Simulation summary

According to DFT (PBEsol), rock-salt BaSe (under biaxial strain of -0.75% in the (001) plane) has an εs of 13.4. Experiment gives unstrained BaSe (Fm-3m) a static permittivity of 10.7.
According to DFT (PBE), ScAlP₂ in P3m1, No. 156 has an εs of 12.6.
According to DFT (PBE), ScGaO₃ in R32, No. 155 has an εs of 20.1.
According to DFT (PBEsol), Al2PAs in Pmn21 (+1.6% biaxial strain in the (001) plane) has an εs of 11.3.
At the DFT (PBEsol) level, MgZn2O3 in P-3m1 (+4.5% biaxial strain in the (0001) plane, other dimensions held) shows an εs of 36.5.
According to PBE+D3(BJ), Sn₃S₂Se₄ in C2/m, No. 12 (remark: doubtful) has an εs of 19.5.
According to DFT (PBE), CaZn₂S₂Te in Imm2, No. 44 (remark: doubtful) has an εs of 10.1.
At the DFT (PBE) level, CdZnS2 in P-4m2 shows an εs of 10.0.
According to r2SCAN meta-GGA, Sc₂InN₃ in P-3m1, No. 164 (constrained to the Sc₂GaN₃ lattice) has an εs of 29.0.
According to DFT (PBE), InGaAlP₃ in Cm, No. 8 (-3% uniaxial strain parallel to [010]) has an εs of 12.5.
According to DFT (PBE), c-BN (under biaxial strain of -2.4% in the (001) plane) has an εs of 6.8. In the lab, unstrained BN (cubic, F-43m) shows a static permittivity of 7.1 (300 K, IR reflectivity).
At the PBE+D3(BJ) level, ordered Ga₀.₅Al₀.₅P in P3m1, No. 156 (-3% uniaxial strain parallel to [11-20]) shows an εs of 11.2.
At the DFT (PBE) level, ZnSe (+3% equibiaxial strain in (111), other strain components zero) (remark: doubtful) shows an εs of 12.1. In the lab, unstrained ZnSe (F-43m) shows a static permittivity of 8.8 (0 K, low-frequency capacitance).
At the DFT (PBE) level, ordered Ga₀.₅Al₀.₅N in P3m1, No. 156 (+2% equibiaxial strain in (0001), other strain components zero) shows an εs of 10.4.
At the DFT (PBE) level, YSc2GaN4 in R3m shows an εs of 59.0.
At the DFT (PBE) level, ordered In₀.₅Ga₀.₂₅Al₀.₂₅N in Cm, No. 8 (remark: doubtful) shows an εs of 12.7.
At the DFT (PBEsol) level, 3C-SiC in F-43m (+2% biaxial strain in the (001) plane) shows an εs of 10.6. In the lab, unstrained SiC (3C, F-43m) shows a static permittivity of 10.
According to DFT (PBEsol), ordered CdSe₀.₂₅S₀.₇₅ in P-43m, No. 215 (remark: doubtful) has an εs of 10.5.
According to DFT (PBE), cubic CdF₂ (+2.4% equibiaxial strain in (111), other strain components zero) has an εs of 11.3. Measurements on unstrained CdF2 (Fm-3m) find a static permittivity of 8.33 (300 K, at 0.1-10 MHz).
According to DFT (PBE), antifluorite K₂Se has an εs of 6.4.
According to DFT (PBEsol), In₂AlP₂As in Cm, No. 8 (+1% uniaxial strain parallel to [010]) (remark: doubtful) has an εs of 13.9.
At the DFT (PBEsol) level, Tl₃Br₂I in P-6m2, No. 187 (+1% [0001] uniaxial strain, lateral dimensions fixed) shows an εs of 19.1.
At the DFT (PBEsol) level, A-type Y2O3 in P-3m1 shows an εs of 19.3. In the lab, Y2O3 (Ia-3) shows a static permittivity of 15 (gate dielectric).
According to DFT (PBEsol), ScYGaN₃ in P3m1, No. 156 (constrained to the ScInGaN₃ lattice) has an εs of 41.6.
At the DFT (PBEsol) level, wurtzite MgO in P63mc (+3% shear strain between [11-20] and [1-100]) shows an εs of 6.1. Experiment gives unstrained MgO (periclase, Fm-3m) a static permittivity of 9.65 (at 1 MHz).
According to DFT (PBEsol), smithsonite (ZnCO₃) (under biaxial strain of +0.8% in the (0001) plane) has an εs of 10.7. As measured, unstrained ZnCO3 (R-3c) has a static permittivity of 9.58 (powder, coaxial line at 900 MHz).
At the r2SCAN meta-GGA level, ScAl2N3 in P63mc shows an εs of 10.1.
According to DFT (PBE), Li₃AgO₃ in P4₂/mnm, No. 136 has an εs of 12.9.
According to DFT (PBEsol), ordered Ga₀.₅Al₀.₅As in P3m1, No. 156 (remark: doubtful) has an εs of 13.5.
At the DFT (PBEsol) level, wurtzite LiCl ([0001], [11-20] shear strain component = +3%) shows an εs of 4.6. In the lab, unstrained LiCl (Fm-3m) shows a static permittivity of 11.05 (static).
According to DFT (PBE), HfZrO4 in I-4m2 has an εs of 14.9. In experiments on Hf0.5Zr0.5O2 (alloy, mixed orthorhombic/tetragonal), the static permittivity is 36 (298 K, 10 nm ALD film, oxygen-rich (10 s ozone dose), 1 kHz, zero bias, small-signal capacitance).
According to DFT-LDA, cubic perovskite CsMgF₃ has an εs of 6.7.